As measured, undoped NbScO4 (monoclinic wolframite-type, P2/c) has a band gap of 4.8 eV (powder, UV-vis diffuse reflectance). We ran hybrid DFT (HSE06) on In substituting for Sc in wolframite-type NbScO4 (substitution level 1/4) and found that its theoretical maximum bandgap in the neighbourhood of the Fermi energy is 5.132 eV and its theoretical electronic gap between occupied and empty levels is 5.132 eV.
We ran hybrid DFT (HSE06) on Co substituting for Bi in tetragonal scheelite BiVO4 (I41/a) (1 in 4) and found that its theoretical maximum bandgap in the neighbourhood of the Fermi energy is 1.859 eV, its theoretical electronic gap between occupied and empty levels is 1.859 eV, its total spin magnetic moment of the cell is 4 μ_B and its maximum spin magnetic moment on a single atom is 3.078 μ_B.
When Zr substituting for Sc in ScSi2TaO8 (I-4, No. 82) (substitution level 1/4) is calculated with r2SCAN+D3(BJ)-ATM, the theoretical maximum bandgap in the neighbourhood of the Fermi energy is 3.781 eV and the theoretical electronic gap between occupied and empty levels is 0.000 eV.
When a neutral Se-on-Tl antisite in TlLaSe2 (R-3m, No. 166) (cell size N_atoms = 28) is calculated with HSE06@PBE, the theoretical maximum bandgap in the neighbourhood of the Fermi energy is 1.800 eV, the theoretical electronic gap between occupied and empty levels is 1.066 eV, the total spin magnetic moment of the cell is 3 μ_B and the maximum spin magnetic moment on a single atom is 0.872 μ_B.
When Re substituting for Ge in β-Ge3N4 (P6_3/m, No. 176) (substitution level 1/18) is calculated with DFT-PBEsol, the theoretical maximum bandgap in the neighbourhood of the Fermi energy is 1.561 eV and the theoretical electronic gap between occupied and empty levels is 0.027 eV.
When Hg substituting for Zn (site 2 of 3) in Zn3Cd2Mg3Se8 (Pm, No. 6) (substitution level 1/6) is calculated with HSE12s, the theoretical maximum bandgap in the neighbourhood of the Fermi energy is 2.196 eV and the theoretical electronic gap between occupied and empty levels is 2.196 eV.
When a neutral Al vacancy (site 5 of 7) in Al7P2As5 (Cm) (42-atom cell) is calculated with hybrid DFT (HSE06), the theoretical maximum bandgap in the neighbourhood of the Fermi energy is 1.747 eV and the theoretical electronic gap between occupied and empty levels is 0.000 eV.
As measured, SnZnAs2 (I-42d) has a band gap of 0.59 eV (single crystal). We ran r2SCAN50 on chalcopyrite SnZnAs2 and found that its theoretical maximum bandgap in the neighbourhood of the Fermi energy is 3.018 eV and its theoretical electronic gap between occupied and empty levels is 3.018 eV.
We ran TASK on Hg substituting for Al in CdAlAsSe (R3m) (1 in 7) and found that its theoretical maximum bandgap in the neighbourhood of the Fermi energy is 2.189 eV and its theoretical electronic gap between occupied and empty levels is 0.000 eV.
When PtAg3F7 (Cm, No. 8) is calculated with LC-ωPBE, the theoretical maximum bandgap in the neighbourhood of the Fermi energy is 8.350 eV and the theoretical electronic gap between occupied and empty levels is 8.350 eV.
We ran rVV10 on Se substituting for As in Bi4As2S3 (P-3m1, No. 164) (substitution level 1/8) and found that its theoretical maximum bandgap in the neighbourhood of the Fermi energy is 0.341 eV and its theoretical electronic gap between occupied and empty levels is 0.000 eV.
When Br substituting for S (next to 2 Ac and 1 Y) in YAcCs2S4 (P2/m, No. 10) (substitution level 1/16) is calculated with hybrid DFT (HSE06), the theoretical maximum bandgap in the neighbourhood of the Fermi energy is 3.197 eV and the theoretical electronic gap between occupied and empty levels is 0.000 eV.
When Cd2Rb2OSe2 (C2/m, No. 12) is calculated with hybrid DFT (HSE06), the theoretical maximum bandgap in the neighbourhood of the Fermi energy is 2.384 eV and the theoretical electronic gap between occupied and empty levels is 2.384 eV.
When As substituting for P (next to 4 N) in P4N6O (Pnnm, No. 58) (substitution level 1/16) is calculated with DFT-PBEsol, the theoretical maximum bandgap in the neighbourhood of the Fermi energy is 3.987 eV and the theoretical electronic gap between occupied and empty levels is 3.987 eV.
When a neutral Se vacancy in Fr2ZnSe2 (Ibam) (30-atom cell) is calculated with DD-r2SCANH, the theoretical maximum bandgap in the neighbourhood of the Fermi energy is 2.468 eV and the theoretical electronic gap between occupied and empty levels is 2.468 eV.
We ran HSEsol on a neutral Mg-on-Si antisite in a sheet of SnMgSi2O6 (cell size N_atoms = 30) and found that its theoretical maximum bandgap in the neighbourhood of the Fermi energy is 3.791 eV, its theoretical electronic gap between occupied and empty levels is 0.084 eV, its total spin magnetic moment of the cell is 2 μ_B and its maximum spin magnetic moment on a single atom is 0.218 μ_B.